First-principles data

Calculations on the YFe2Si2 (100) surface (I4/mmm, tetragonal) (9.8 Å slab) with DFT (PBEsol) (remark: doubtful) yield a density of states within about 0.2 eV of the Fermi level of 1.127 states/eV per atom.
Calculations on HfZrGe2O8 (I-4, tetragonal) with SevenNet-l3i5 (machine-learned potential) yield a volume of 10.7 Å³ per atom.
Calculations on a Cl-for-Br substitution (ClBr) in RuBr3 (P6_3/mcm, hexagonal) (1 out of 18) with PBE+D3(BJ) (remark: doubtful) yield a density of states within about 0.4 eV of the Fermi level of 0.597 states/eV per atom.
Calculations on GaAs with GFN1-xTB (tight binding) yield a volume of 24.1 Å³ per atom. Experiment gives it a volume of 22.59 Å³/atom (diffraction).
Calculations on the WP (110) surface (I4_1md, tetragonal) (6.8 Å slab) with DFT (PBEsol) yield a work function of 4.49 eV.
With DFT (PBEsol), we obtain for Ti2TaNbCo12 (I4/mmm, tetragonal) a volume of 11.2 Å³ per atom.
With WC, we obtain for Te substituting for Cl in a sheet of Fe2AsCl (11.1% Te) (remark: doubtful) a work function of 5.26 eV.
With PBE+D3(BJ), we obtain for an atomically thin sheet of SbP (Aem2, orthorhombic) (N = 4 layers) a cleavage energy of 0.79 J/m².
With DFT (r2SCAN), we obtain for the MoN (11-20) surface (P6_3/mmc, hexagonal) (4.2 Å slab) a work function of 4.03 eV. When MoN (phase not stated) is measured, the work function is 5.33 eV (capacitor top electrode material).
With DFT (r2SCAN), we obtain for a thin film exposing the (100) face of Fe4Ni (t_film ≈ 12 Å, surface ∥ parent {211}_cubic, outermost Fe → Ru) a density of states within about 0.2 eV of the Fermi level of 0.738 states/eV per atom, a spin polarisation near the Fermi level of -42.29 % and a largest spin moment on one atom of 2.988 μB.
With DFT (PBE), we obtain for LaSi2 (Fddd, orthorhombic) a density of states within about 0.4 eV of the Fermi level of 0.517 states/eV per atom.
With DFT (r2SCAN), we obtain for Na2BiSbO6 (R3, rhombohedral) an energy of mixing from NaSbO3 and NaBiO3 in the R-3 structure of 3.322 meV/atom.
Calculations on the monoclinic AlGaO3 (100) surface (C2/m, monoclinic) (20.9 Å slab) with DFT (PBE) yield a surface energy of 0.62 J/m².
With WC, we obtain for the (110) surface of AlN (F-43m) (7.7 Å film) an ionization potential of 5.52 eV. As measured, AlN (P63mc) has an ionisation energy of 9.5 eV (air-exposed epitaxial film, unchanged after sputter and anneal, synchrotron ARUPS).
With PET-OMat-S (machine-learned potential), we obtain for Hg2Zn3S3Se2 (Cm) a volume of 24.1 Å³ per atom.
With PET-MAD-S 1.6 (machine-learned potential), we obtain for ZrTiGe2Si2 (F222, orthorhombic) a shear modulus (Hill average) of 78.32 GPa, a Young's modulus (Hill average) of 190.6 GPa, a Poisson's ratio (Hill average) of 0.217, a longitudinal speed of sound in a polycrystal of 6.117 km/s, a transverse speed of sound in a polycrystal of 3.677 km/s and an elastic Debye temperature of 477.8 K.